- intermetallic WTcIr2 (#123): r2SCAN mean atomic volume 14 Å3/atom
- TiWAl2 (I4/mmm): r2SCAN mean atomic volume 15 Å3/atom
- GeSiS3 (#1): r2SCAN mean atomic volume 26 Å3/atom
- Al2Te2Se (Cmc21): optB88-vdW mean atomic volume 30 Å3/atom
- Dy15H4O15F11 (#8): r2SCAN mean atomic volume 13 Å3/atom
- RbLa15Ge6Te12 (#162): r2SCAN mean atomic volume 38 Å3/atom
- Fe6AlSi (Fm-3m): r2SCAN mean atomic volume 12 Å3/atom
- Hf2N2Po (#14): r2SCAN mean atomic volume 19 Å3/atom
- Na2LiYIn2S6 (#12): r2SCAN mean atomic volume 21 Å3/atom
- scandium telluride (Sc2Te3) (#11): r2SCAN+rVV10 mean atomic volume 30 Å3/atom [measured: Sc2Te3 (Fddd): volume 29.41 Å³/atom (298 K, diffraction)]
- SeO2 (#4): r2SCAN+rVV10 mean atomic volume 15 Å3/atom [measured: SeO2 (P42/mbc): volume 14.65 Å³/atom (173 K, diffraction)]
- Li3Pt(OH)S2 (#71): r2SCAN mean atomic volume 17 Å3/atom
- Mg2Zn7InSbTeO16 (#20): r2SCAN mean atomic volume 11 Å3/atom
- cerium zinc vanadium oxide (CeZnV2O8) (#12): HSE06 mean atomic volume 14 Å3/atom
- Tc3Ge (P42/mnm): PBEsol mean atomic volume 14 Å3/atom
- hafnium titanium tungsten carbide (HfTiWC3) (#44): r2SCAN mean atomic volume 11 Å3/atom
- Ag2SiSeS2 (#36): r2SCAN mean atomic volume 23 Å3/atom
- copper tantalum selenide (CuTaSe2) (#58): r2SCAN+rVV10 mean atomic volume 18 Å3/atom
- Hf2Zr2TiC3N2 (C2/m): r2SCAN mean atomic volume 12 Å3/atom
- magnesium aluminum boride (MgAlB6) (#64): r2SCAN mean atomic volume 10 Å3/atom
- Ti4Sn14IrTaO40 (#2): r2SCANh mean atomic volume 12 Å3/atom
- calcium yttrium antimonide (CaY2Sb3) (#71): r2SCAN mean atomic volume 31 Å3/atom
- CH3NH3TlGe2Cl6 (#1): r2SCAN+rVV10 mean atomic volume 19 Å3/atom
- Ti6Sn4W3MoO32 (P1): r2SCAN+rVV10 mean atomic volume 11 Å3/atom
- yttrium platinum germanide (Y2PtGe) (#38): r2SCAN mean atomic volume 23 Å3/atom
- V5Ge3 (P63/mcm): r2SCAN mean atomic volume 14 Å3/atom [measured: volume 14.23 Å³/atom (diffraction)]
- HfOTe (#129): r2SCAN mean atomic volume 20 Å3/atom
- BaMg3Ga2Ge2O10Cl2 (#2): HSE06 mean atomic volume 14 Å3/atom
- SnV2CS2 (P-3m1): PBEsol mean atomic volume 15 Å3/atom
- Mg24Zn7GeO32 (#221): r2SCAN mean atomic volume 10 Å3/atom
- magnesium iron oxide (Mg7Fe2O9) (#225): r2SCAN+U mean atomic volume 10 Å3/atom
- magnesium aluminum oxide (Mg7Al22O40) (#5): r2SCAN mean atomic volume 9 Å3/atom